Calculations on antiperovskite Ca<sub>3</sub>SbN with r2SCAN+rVV10 yield an average volume per atom of 23 Å³ per atom. Measurements on it find a volume of 22.87 Å³/atom (diffraction). Calculations on hexagonal 4H-SiC grown at T = 1750 °C (anion share 0.8) and doped to 10^20.4 cm⁻³ with aluminum and to 10^20.5 cm⁻³ with germanium with VASP (PBEsol with hybrid band edges) yield a log10 hole carrier concentration (cm-3) of 17.67, a log10 dopant solubility [cm^-3] of 19.69 and a dopant supersaturation of 0.448 eV. Calculations on ⅔ H + ⅓ Cl on Si(111) at +0.7% strain with VASP (PBE) yield an energy of grafting of -0.219 eV per site, a surface ionization potential of 5.16 eV and an electron affinity χ of 4.63 eV. Calculations on the WC/2.8 nm HfO<sub>2</sub>/0.4 nm SiO<sub>2</sub> gate stack with 1 N in the O layer and 2 Pt in the contact atomic layer with Tsu-Esaki tunnelling with the PBEsol/HSE06 barrier and PBEsol band mass yield a log10 of the gate leakage current density of -7.96 A/cm². Calculations on F6 Sn1 Zn1 (R-3) with r2SCAN+rVV10 yield a calculated density of 4.89 g/cm3, an energy relative to competing phases of -73 meV atom⁻¹ and a cohesive energy E<sub>c</sub> of 4.03 eV per atom. With vdW-DF3-opt2, we obtain for alpha-GeSe a calculated density of 5.41 g/cm3 and an energy relative to competing phases of 10 meV atom⁻¹. When it is measured, the density is 5.6 g/cm³ (orthorhombic, 298 K). With r2SCAN, we obtain for UCoSn (P-62m) a net magnetization of 0.7 μ_B/atom. When it is measured, the saturation moment per atom is 0.4033 μB. With r2SCAN, we obtain for Al8 Th1 U3 (R3m) a largest atom-resolved magnetic moment of 2.64 Bohr magnetons, a saturation magnetization of 0.18 T and a modulus of the electron spin polarization P(E<sub>F</sub>) of 2 %. Calculations on Dion–Jacobson phase CsSr<sub>2</sub>Nb<sub>3</sub>O<sub>10</sub> with DD-r2SCANH with spin-orbit coupling yield a calculated band-gap energy of 3.8 eV. With our DFT code (LDA), we obtain for AlInAs2 on Al3GaAs2Sb2 at −2% strain, anion first (remark: positive if it keeps its carrier in the second material) a VBM offset of 0.283 eV and a CBM offset of -0.0172 eV. With r2SCAN+rVV10, we obtain for the (0001) face of C8 Hf9 Pb2 (R-3m) a surface formation energy of 0.3 J m-2. Calculations on Cd1 Cl3 Rb1 (Pnma) with r2SCAN+rVV10 yield an average volume per atom of 27 Å³ per atom. As measured, Cd1 Cl3 Rb1 (Pnma) has a volume of 26.90 Å³/atom (diffraction). Calculations on colquiriite-type LiSrAlF<sub>6</sub> with r2SCAN+rVV10 yield a calculated density of 3.48 g/cm3, an energy relative to competing phases of 7 meV atom⁻¹ and a cohesive energy E<sub>c</sub> of 5.30 eV per atom. In experiments on it, the density is 3.45 g/cm³ (trigonal, 300 K). Calculations on the (001) face of Hf2 Na1 Pd2 (I4/mmm) with r2SCAN yield a surface formation energy of 0.5 J m-2. Calculations on Ag3 S4 V1 (Pmn2<sub>1</sub>) with r2SCAN yield a net magnetization of 0.0 μ_B/atom. Calculations on the (101) face of Ge3 Nd2 Ni1 (Imm2) with RPBE yield a RPBE dissociative adsorption energy of CH<sub>4</sub> (adjacent fragments) of 0.43 eV. With r2SCAN, we obtain for Ag1 La1 Pb1 (P-62m) a formation energy from the elements of -0.6 eV per atom. With r2SCAN+rVV10, we obtain for CeHf2O6 (Pmmn) a net magnetization of 0.0 μ_B/atom. Calculations on Y4Ni3Si4 (P-6m2) with r2SCAN yield a calculated density of 5.10 g/cm3, an energy relative to competing phases of 188 meV atom⁻¹, a cohesive energy E<sub>c</sub> of 5.13 eV per atom and a DOS at the Fermi level of 0.34 per eV per atom. With r2SCAN, we obtain for Ba1 Lu1 S1 Sn1 (Cmcm) a calculated band-gap energy of 0.0 eV. With PBE, we obtain for the (111) face of Sn1 Th3 (Pm-3n) a surface formation energy of 0.9 J m-2. With HSE06, we obtain for Eu2PaO4Cl (P4/mmm) a net magnetization of 1.8 μ_B/atom. With PBEsol, we obtain for 3C-AlGaN<sub>2</sub> (thickness 20 µm, doping 2.5e16 cm⁻³) a mixing energy relative to the binary end members of 16.0 meV atom⁻¹. Calculations on ThNi (Pnma) with r2SCAN yield a largest atom-resolved magnetic moment of 0.05 Bohr magnetons, a saturation magnetization of 0.03 T and a modulus of the electron spin polarization P(E<sub>F</sub>) of 10 %.